vdW-DF2 gives Fe2Y (Fd-3m) (remark: doubtful) an average volume per atom of 17.2 Å³ per atom.
optB86b-vdW gives GaZn2Ca (R-3m) an average volume per atom of 20.5 Å³ per atom.
HISS predicts that Au4Cu3 (I4/mmm) (remark: doubtful: it relaxed to a cell whose proportions differ from the given one's by over 8%) has an average volume per atom of 15.2 Å³ per atom.
GGA-PBEsol gives GaIr (R-3m) an average volume per atom of 14.1 Å³ per atom. Measurements on GaIr (Pm-3m) find a volume of 13.55 Å³/atom (diffraction).
r²SCAN gives Al8Rh5Ir (P2/m) (biaxially strained by +0.75% in the (001) plane) an average volume per atom of 14.8 Å³ per atom.
PET-OMat-S (machine-learned potential) predicts that NiCrF6 (R-3) (biaxially strained by -2% in the (0001) plane) has an average volume per atom of 12.3 Å³ per atom.
PET-OMAD-S (machine-learned potential) predicts that Cd2Hg2MgTe5 (R3m) has an average volume per atom of 34.2 Å³ per atom.
r²SCAN gives GaCu4Y5 (P4/mmm) an average volume per atom of 21.2 Å³ per atom.
optB88-vdW predicts that NbSn2TiS8 (P3m1) has an average volume per atom of 21.6 Å³ per atom.
PET-OMAD-S (machine-learned potential) predicts that SnZnGePAs (P1) has an average volume per atom of 21.4 Å³ per atom.
HISS predicts that Sr2AsI (R-3m) has an average volume per atom of 36.1 Å³ per atom.
HSE predicts that AgSbTe2 (silver antimony telluride) (Cmmm) has an average volume per atom of 27.8 Å³ per atom. Experimentally, AgSbTe2 (P4/mmm) has a volume of 27.91 Å³/atom (293 K, diffraction).
r²SCAN+SOC predicts that Hf3C2 (P-3m1) has an average volume per atom of 14.8 Å³ per atom.
GGA-PBEsol gives NiZr2Si3 (Fmmm) an average volume per atom of 15.6 Å³ per atom.
EAM (force field) predicts that TiAg6Al5 (Cmmm) (+1.5% biaxial strain in the (001) plane) has an average volume per atom of 17.1 Å³ per atom.
GGA-PBEsol gives BaTiS3 (barium titanium sulfide) (P4mm) an average volume per atom of 21.6 Å³ per atom. In the lab, BaTiS3 (P63/mmc) shows a volume of 22.92 Å³/atom (diffraction).
Tersoff (force field) gives ST12 germanium an average volume per atom of 21.8 Å³ per atom. Experiment gives it a volume of 20.45 Å³/atom (diffraction).
PET-OMat-S (machine-learned potential) gives NiCoSi2 (P21) (biaxially strained by +2.4% in the (010) plane) an average volume per atom of 11.4 Å³ per atom.
HSE gives Al4As3Sb (P-4m2) an average volume per atom of 24.4 Å³ per atom.
HSE predicts that Hf3Y4 (I4/mmm) (remark: doubtful: it relaxed to a cell whose proportions differ from the given one's by over 8%) has an average volume per atom of 28.5 Å³ per atom.
GGA-PBEsol gives AlB2-type tantalum diboride (P6/mmm) an average volume per atom of 9.1 Å³ per atom. As measured, it has a volume of 8.93 Å³/atom (diffraction).
r²SCAN predicts that Al6Ga2Mn (P-62m) has an average volume per atom of 15.4 Å³ per atom.
DFT-LDA predicts that AuRh7 (Fm-3m) has an average volume per atom of 13.7 Å³ per atom.
r²SCAN predicts that SnPt8 (I4/mmm) (biaxially strained by -0.8% in the (110) plane) has an average volume per atom of 15.7 Å³ per atom.
EAM (force field) gives Heusler AlCo2Ti an average volume per atom of 13.8 Å³ per atom.
GGA-PBEsol gives Zn3CdO4 (R-3m) (biaxially strained by -2% in the (0001) plane) an average volume per atom of 10.3 Å³ per atom.
r²SCAN gives In5CdY6 (Cmmm) an average volume per atom of 26.4 Å³ per atom.
GGA-PBEsol gives Sn2CoMg (Cmcm) an average volume per atom of 18.8 Å³ per atom.
r²SCAN gives fcc titanium an average volume per atom of 17.4 Å³ per atom. In experiments on Ti (P63/mmc), the volume is 17.64 Å³/atom (diffraction).
GGA-PBEsol predicts that GaAuAg2F6 (C2/m) has an average volume per atom of 14.0 Å³ per atom.
DFT-LDA predicts that C19H14F6N2 (P-1) (under 1.5 GPa pressure) has an average volume per atom of 8.6 Å³ per atom. Experiment gives C19H14F6N2 (P-1) at ambient pressure a volume of 10.38 Å³/atom (90 K, diffraction).
r²SCAN gives In2AlGa3Hg2 (Immm) an average volume per atom of 22.1 Å³ per atom.